DFT results

[PBEsol] Cs₂PbCdCl₆ (P4/mmm): cell parameter a = 5.474 Å, lattice parameter c = 10.69 Å, ρ = 4.138 g/cc, mean nearest-neighbour distance = 2.859 Å
[PBE+U] MgGdEuP₂ (Cmc2₁): maximum site-projected spin moment = 7.040 μ_B
[PBEsol] Li₂InSn (Fm3̄m) (remark: without LO-TO splitting): highest phonon wavenumber at q = 0 (without LO–TO splitting) = 294 cm⁻¹
[PBEsol] Ba2BiTaO6 (R-3), +1% biaxial strain in the (0001) plane: (0001) out-of-plane strain = -0.955 %
[MACE-MPA-0 (machine-learned potential)] HfZr₂TiS₈ (I4̄2m): mean atomic volume = 20.6 Å³/atom
[r2SCAN+D3(BJ)] Al2PSb (P4/mmm), at 6 GPa: mean atomic volume = 18.5 Å³/atom
[PET-OMAD-S (machine-learned potential)] TiSiC₂ (R3m) (remark: without LO-TO splitting): highest phonon wavenumber at q = 0 (without LO–TO splitting) = 884 cm⁻¹
[MACE-MPA-0 (machine-learned potential)] YScInN₃ (Imm2): frequency of the lowest Γ-point optical mode (negative values denote imaginary frequencies) = 118.5 cm⁻¹
[HSE06@PBE] 2H-SiC: calculated band gap Eg = 3.20 eV [observed: band gap 3.2 eV (2H)]
[PET-OMAD-S (machine-learned potential)] MoReS₂Te₂ (Imm2), -1.5% isotropic strain within the (001) plane: mean atomic volume = 21.1 Å³/atom
[EAM (force field)] CoAg (P6̄m2): bulk modulus K = 143 GPa
[PBE] CrFeO3 (R3c), -1% biaxial strain in the (0001) plane: calculated band gap Eg = 0.53 eV [observed: unstrained CrFeO3 (alloy, R-3c): band gap 1.67 eV (diffuse reflectance at room temperature)]
[PET-MAD-S 1.6 (machine-learned potential)] Cs₂NbF₆ (P3̄m1): mean atomic volume = 19.0 Å³/atom [observed: volume 19.50 Å³/atom (293 K, diffraction)]
[PET-OMAD-S (machine-learned potential)] Sr4Cd4Pb3Te3 (Cm): frequency of the lowest Γ-point optical mode (negative values denote imaginary frequencies) = 23.68 cm⁻¹
[PBE] TaNbO5 (P21/m), -1.5% biaxial strain in the (001) plane: mean atomic volume = 13.8 Å³/atom
[PBEsol] TiSi (Cmmm), +0.8% isotropic strain within the (010) plane (remark: without LO-TO splitting): highest phonon wavenumber at q = 0 (without LO–TO splitting) = 356 cm⁻¹
[PBE+U] Fe₄Ta₂O₉ (P1): mean atomic volume = 11.7 Å³/atom
[PBE+D3(BJ)] AlBNP (P-6m2), +0.75% biaxial strain in the (0001) plane (remark: without LO-TO splitting): highest phonon wavenumber at q = 0 (without LO–TO splitting) = 994 cm⁻¹
[HSE06@PBE] Rb2MgZnF6 (P4/mmm), +1.5% biaxial strain in the (001) plane, other dimensions held: calculated band gap Eg = 7.03 eV
[PBE] Cr₃Si (Pm3̄n), 16 GPa: mean atomic volume = 10.9 Å³/atom [observed: Cr3Si (Pm-3n) at ambient pressure: volume 11.81 Å³/atom (diffraction)]
[SevenNet-l3i5 (machine-learned potential)] HgZnSe₂ (P3m1), -2% uniaxial deformation along [0001]: mean atomic volume = 26.9 Å³/atom
[PBEsol+D3] LiF (Fm-3m): mean atomic volume = 7.8 Å³/atom [observed: volume 8.17 Å³/atom (diffraction)]
[MEAM (force field)] MnNi₄ (R3̄m): bulk modulus K = 174 GPa
[revPBE] Na₂MgGeO₄ (Pmm2): mean atomic volume = 11.1 Å³/atom
[PBEsol] IrWO₅ (Amm2), +0.8% isotropic strain within the (001) plane: mean atomic volume = 13.2 Å³/atom
[MACE-MPA-0 (machine-learned potential)] InS (Fm3̄m): bulk modulus K = 53 GPa
[PET-OMat-S (machine-learned potential)] ZrMoN₂ (P3̄m1): elastic constant C44 = 183.6 GPa, Poisson's ratio (Hill) = 0.261, longitudinal wave velocity of the polycrystalline aggregate = 7.556 km/s, isotropic aggregate VS = 4.300 km/s, Debye temperature ΘD from the average sound velocity = 636.1 K
[PBE] GaAlNP (Pm), shear strain of +2.25% between the [010] and [100] directions: electronic DOS in a window of about ±0.2 eV centered on the Fermi energy = 0.073 states/eV per atom, strain energy per atom = 1.288 meV/atom, shearing stress = 1.167 GPa
[SevenNet-l3i5 (machine-learned potential)] HfTi₂SiO₈ (Pmmm) (remark: without LO-TO splitting): highest phonon wavenumber at q = 0 (without LO–TO splitting) = 863 cm⁻¹
[PBE] ZrTaNb2N4 (P3m1), +2.4% biaxial strain in the (0001) plane: electronic DOS in a window of about ±0.2 eV centered on the Fermi energy = 0.269 states/eV per atom
[AM05] Sr2PbSnO6 (I4/m), at 6 GPa: orientationally averaged effective hole mass (harmonic average) = 1.614 m_e
[MACE-MPA-0 (machine-learned potential)] Al₅P₃N₂ (R3m): frequency of the lowest Γ-point optical mode (negative values denote imaginary frequencies) = 70.21 cm⁻¹